Calculated properties

[r2SCAN] Co2IO6 (P-31c): volume = 10.3 Å³/atom
[r2SCAN] MnBe4Si (F-43m): volume = 8.6 Å³/atom
[r2SCAN+U] CoF6LiSc (P312): volume = 11.2 Å³/atom
[r2SCAN] FeGeNi (P-62m): volume = 12.6 Å³/atom
[PBE] HfPt2Sn (P63/mmc): volume = 19.0 Å³/atom
[r2SCAN] Ge2LiMnTh (P42/mmc): volume = 18.9 Å³/atom
[r2SCAN+U] Ca2CrNbO6 (P21/c): volume = 11.5 Å³/atom
[r2SCAN] BaCuLaMnO6 (F-43m): volume = 11.7 Å³/atom
[r2SCAN+rVV10] NbS6Ta2 (P-31m): volume = 19.5 Å³/atom
[r2SCAN] CaMn2N2 (P42/nmc): volume = 13.9 Å³/atom
[r2SCAN+U] F6MnTc (Fm-3m): volume = 16.4 Å³/atom
[r2SCAN] KSrIr4Ge4 (P4/mmm): volume = 19.8 Å³/atom
[r2SCAN] KV2O5 (Cc): volume = 15.8 Å³/atom
[r2SCAN+rVV10] Li5PrSb3Zn (R3m): volume = 20.3 Å³/atom
[r2SCAN] NaBeP (P-6m2): volume = 17.3 Å³/atom
[r2SCAN+rVV10] HgS (Pnma): volume = 24.4 Å³/atom; vs experiment: HgS (F-43m): volume 25.05 Å³/atom (diffraction)
[r2SCAN] BBaO4Y (P-6): volume = 14.5 Å³/atom
[r2SCAN] Cs3MoO3 (R-3): volume = 25.9 Å³/atom
[r2SCAN] BiMgNi2 (Fm-3m): volume = 15.6 Å³/atom
[r2SCAN] Cr3VS4 (P-1): volume = 16.4 Å³/atom
[PBE] GdLu3S6 (R3): volume = 24.6 Å³/atom; vs experiment: GdLu3S6 (P21/m): volume 22.55 Å³/atom (diffraction)
[r2SCAN+U] AuCoCs2F6 (I4/mmm): volume = 18.3 Å³/atom
[r2SCAN] GaMgPt2 (P4/mmm): volume = 14.9 Å³/atom
[r2SCAN] Al5AuGd3 (P-62m): volume = 21.3 Å³/atom
[r2SCAN+rVV10] BBaRh (P4/nmm): volume = 24.7 Å³/atom
[r2SCAN] Lu2O10U3 (C2/m): volume = 12.6 Å³/atom
[HSE06] BiOF (I4/m): volume = 19.7 Å³/atom; vs experiment: BiOF (P4/nmm): volume 14.57 Å³/atom (diffraction)
[r2SCAN] Al2GaNb (I4/mmm): volume = 15.8 Å³/atom
[r2SCAN+rVV10] AlI7MoRb (Cmc21): volume = 39.5 Å³/atom
[r2SCAN+rVV10] Cl6K2Tc (P21/c): volume = 25.5 Å³/atom
[r2SCAN] As2MnO6 (P-31m): volume = 10.4 Å³/atom
[r2SCAN+rVV10] 2M-S2W: volume = 18.3 Å³/atom; vs experiment: S2W (R3m): volume 17.74 Å³/atom (diffraction)